First-principles data

compound	symmetry	system	method	remark	result	lab value
BaPbZrHfO6	Pmm2	on the lattice of BaPbZrTiO6	PBEsol	-	harmonic average of the effective mass of holes over crystal directions 0.539 m_0	-
InBN2	Cm	-	r2SCAN	-	average volume per atom 11.4 Å³/atom	-
ordered Ge0.5Si0.5O2	C2/m	at 3 GPa	PBEsol	-	length of lattice vector a 8.575 angstrom; b lattice parameter 5.556 angstrom; unit-cell parameter c 8.604 angstrom; calculated density 5.338 g cm⁻³; mean nearest-neighbour (NN) spacing 1.803 angstrom; d_min(O–first shell) 1.759 angstrom	-
B20 RuGe	-	-	SevenNet-0 (machine-learned potential)	-	formation energy -0.35 eV per atom	-
paraelectric lithium tantalate	-	+4.5% biaxial strain in the (0001) plane, other dimensions held	HSE06@PBE	-	calculated Eg (direct) 4.931 eV	unstrained LiTaO3 (R3c): smallest direct gap 4.9 eV (298 K)
Ag2InScO4	P-3m1	+2% biaxial strain in the (0001) plane	HSEsol	-	calculated energy band gap 2.12 eV	-
Ga3AsSb2	P3m1	+1.2% uniaxial strain along [1-100]	LDA	-	density of states within about 0.2 eV of the Fermi energy 0.031 states/eV per atom; strain energy per atom 1.042 meV per atom; uniaxial stress (+ tensile, − compressive) 1.075 GPa	-
Co3IrSi8	Cmmm	-	SevenNet-l3i5 (machine-learned potential)	-	average volume per atom 13.4 Å³/atom	-
K2TaNbO6	R3m	+1.5% biaxial strain in the (0001) plane	PBE0@PBE	-	calculated Eg (direct) 4.902 eV	-
AsF5	I4/m	-	PBE0@PBE	-	calculated energy band gap 6.86 eV	-
Nb2CN	P-3m1	+2% biaxial strain in the (0001) plane	PET-OMat-S (machine-learned potential)	-	average volume per atom 11.4 Å³/atom	-
Al3PAs2	P3m1	-	PET-OMAD-S (machine-learned potential)	without LO-TO splitting	maximum zone-center phonon frequency (no LO-TO splitting) 423 cm^-1	-
ScPbSbBr2	P-6m2	-	r²SCAN+rVV10	-	calculated Eg (direct) 1.067 eV	-
anatase TiO2	I41/amd	-1.5% biaxial strain in the (100) plane	r2SCAN	-	average volume per atom 11.2 Å³/atom	unstrained TiO2 (I41/amd): volume 11.36 Å³/atom (diffraction)
ordered SnS0.75Se1.25	Cm	-1% biaxial strain in the (100) plane	PBE+D3(BJ)	-	maximum distance from Sn to its first-shell neighbors 2.714 angstrom; out-of-plane strain normal to (100) 0.979 %	-
La2YTi3O9	P-3m1	at 4 GPa	PBE	-	relative volume change -2.078 %	-